First-principles data

crystal; space group; system; functional; calculated smallest direct gap [eV]; experimental value
rutile (titanium dioxide); -; +2% [001] uniaxial strain, lateral dimensions fixed; GW (G0W0 from PBE); 3.077; unstrained TiO2 (rutile, P42/mnm): smallest direct gap = 3.2 eV
ordered NaBr0.75Cl0.25; Pm-3m, cubic; -; HSEsol; 5.359; -
Zn6S5Se; P3m1; +0.75% biaxial strain in the (0001) plane; HSE06@PBE; 2.733; -
ordered Hf0.5Zr0.5O2; Pmmn, orthorhombic; under biaxial strain of -2% in the (001) plane; HSE06@PBE; 6.435; -
ZnLiPSe4; I-4, tetragonal; -; mBJ; 2.634; -
hexagonal La2O3; P-3m1; -4.5% biaxial strain in the (11-20) plane, other dimensions held; HSE06; 5.412; La2O3 (C-form, Ia-3): optical gap = 5.6 eV (film, onset of strong absorption, UV absorption edge)
Zn2STe; P-4m2; -; GW (G0W0 from PBE); 1.566; -
kyawthuite (bismuth antimonate); -; -; HSE06@PBE; 4.370; -
Ga3PAs2; Pmm2, orthorhombic; (100) plane strained biaxially by +3%, remaining dimensions unchanged; GGA-PBEsol; 0.240; -
ordered Sn0.2Si0.3Ge0.5; R3m, rhombohedral; -; HSEsol; 0.227; -
ordered Mg0.5Zn0.5O; P3m1, trigonal; -0.8% [0001] uniaxial strain; HSE06@PBE; 3.326; Mg0.5Zn0.5O (alloy, P63mc): band gap = 4.5 eV (film)
PbZnO2 (lead zinc oxide); P21/m, monoclinic; -; HSE06; 2.715; -
Pb2ZrSnO6 (lead zirconium tin oxide); R3m, rhombohedral; under biaxial strain of +0.8% in the (0001) plane; LDA; 2.935; -
β-copper(I) chloride; -; -; GW (G0W0 from PBE); 1.651; CuCl (zincblende, F-43m): band gap = 3.4 eV
In2CuPS2; I-4m2, tetragonal; at a pressure of 4.5 GPa; HSE06; 1.191; -
germylene (GeH2); P43212, tetragonal; +1.12% [100]/[001] shear strain; rev-vdW-DF2; 1.524; -